Band gap: theory against experiment

Rb2Cd(SeO3)2 (R-3m). Measurements give 4.75 eV (powder, UV-vis diffuse reflectance). Calculations give 3.70 eV with DFT (LDA), 6.51 eV with GW (G0W0@r2SCAN), 6.11 eV with PBE0@PBE, 4.19 eV with PBE+D3(BJ), 4.46 eV with DFT-r2SCAN, 3.50 eV with DFT-PBE, 5.30 eV with DFT-HSE06 and 3.79 eV with DFT-PBEsol.

YbCu4Ag (F-43m). Measurements give 0 eV (a metal, no gap). Calculations give 0.00 eV with DFT-r2SCAN.

Ti3Pt (Pm-3n). Measurements give 0 eV (A15, a metal, no gap). Calculations give 0.00 eV with MS2, 0.00 eV with optB88-vdW, 0.00 eV with TM, 0.00 eV with DFT-PBEsol, 0.00 eV with DFT-r2SCAN, 0.00 eV with DFT-PBE, 0.00 eV with DFT (LDA) and 0.00 eV with TPSS.

Zn2TiO4 (Fd-3m). Measurements give 3.44 eV (optical gap, cubic inverse spinel, direct Tauc plot, phase assigned within multiphase powder, diffuse reflectance Tauc plot) and 3.56 eV (optical gap, cubic inverse spinel, direct Tauc plot, phase assigned within multiphase powder, diffuse reflectance Tauc plot). Calculations give 5.15 eV with DFT-HSE06, 3.31 eV with DFT-PBEsol, 4.19 eV with PBEsol+DMFT, 3.82 eV with r2SCAN+rVV10, 5.58 eV with RS-DDH, 3.32 eV with vdW-DF3-opt2, 3.33 eV with DFT (LDA) and 3.81 eV with DFT-r2SCAN.

ilmenite NaSbO3. Measurements give 3.6 eV (ilmenite). Calculations give 2.64 eV with DFT-PBE, 2.73 eV with DFT (LDA), 2.79 eV with DFT-PBEsol, 3.58 eV with DFT-r2SCAN, 4.69 eV with DFT-HSE06, 4.84 eV with mBJ, 2.72 eV with rVV10 and 4.65 eV with HSE06+D3(BJ).

AuCu3-type PuPd3 (Pm-3m). Measurements give 0 eV (a metal, no gap). Calculations give 0.00 eV with DFT-r2SCAN.

CeRh2Si2 (I4/mmm). Measurements give 0 eV (a metal, no gap). Calculations give 0.00 eV with DFT-r2SCAN and 0.00 eV with DFT-PBE.

BaZnBi2 (I4/mmm). Measurements give 0 eV (a metal, no gap). Calculations give 0.00 eV with DFT-PBEsol, 0.00 eV with vdW-DF2, 0.00 eV with DFT-HSE06, 0.00 eV with DFT (LDA), 0.00 eV with r2SCAN+rVV10 and 0.00 eV with DFT-r2SCAN.

CaAs3 (P-1). Measurements give 0.17 eV (triclinic CaP3-family structure, single crystal, magneto-infrared reflectivity), 0.17 eV (roughly, at an unstated temperature, by magneto-infrared spectroscopy, on a single crystal) and 0.16 eV (triclinic CaP3-family structure, single crystal, 10 K, ARPES). Calculations give 0.00 eV with DFT-r2SCAN, 0.00 eV with DFT-HSE06 and 0.00 eV with r2SCAN+rVV10.

LiF (Fm-3m). Experiment gives 14.0 eV (approximate value). Calculations give 12.29 eV with PBE0, 9.48 eV with DFT (LDA), 13.57 eV with GW (G0W0@PBEsol), 12.32 eV with mBJ, 11.61 eV with DFT-HSE06, 13.56 eV with GW (G0W0@PBE), 10.33 eV with DFT-r2SCAN and 9.09 eV with DFT-PBEsol.

EuCuAs (P63/mmc). In the lab it is 0 eV (hexagonal BeZrSi-type, metallic, no gap). Calculations give 0.00 eV with DFT-HSE06, 0.00 eV with DFT-r2SCAN and 0.00 eV with r2SCAN+rVV10.

BaPt4Ge12 (Im-3). Experiment gives 0 eV (filled skutterudite, a metal, no gap). Calculations give 0.00 eV with DFT-r2SCAN, 0.00 eV with r2SCAN+rVV10 and 0.00 eV with DFT-PBE.

URhAl (P-62m). In the lab it is 0 eV (a metal, no gap). Calculations give 0.00 eV with DFT-PBEsol, 0.00 eV with HISS, 0.00 eV with DFT-HSE06, 0.00 eV with PBEsol+SOC, 0.00 eV with DFT-r2SCAN, 0.00 eV with DFT (LDA), 0.00 eV with LDA+SOC and 0.00 eV with N12.

Ba2CaB6O12 (R-3). Measurements give 6.97 eV (optical gap, single crystal, UV transmission cutoff). Calculations give 6.83 eV with DFT-HSE06, 7.58 eV with mBJ, 8.17 eV with GW (G0W0@r2SCAN), 5.71 eV with DFT-r2SCAN, 5.85 eV with mBEEF, 5.01 eV with DFT-PBEsol, 5.16 eV with vdW-DF-cx and 9.21 eV with DD-RSH-CAM.

fluorite CdF2 (Fm-3m). In the lab it is 8.0 eV (approximate value) and 7.8 eV (an indirect gap, at an unstated temperature). Calculations give 5.71 eV with PBE0, 5.43 eV with GW (G0W0@PBE), 2.89 eV with DFT-PBEsol, 2.94 eV with DFT (LDA), 2.90 eV with DFT-PBE, 6.64 eV with mBJ, 5.58 eV with GW (G0W0@LDA) and 5.44 eV with GW (G0W0@PBEsol).

CeRu2Ge2 (I4/mmm). In the lab it is 0 eV (a metal, no gap). Calculations give 0.00 eV with DFT-r2SCAN, 0.00 eV with DFT-HSE06 and 0.00 eV with r2SCAN+rVV10.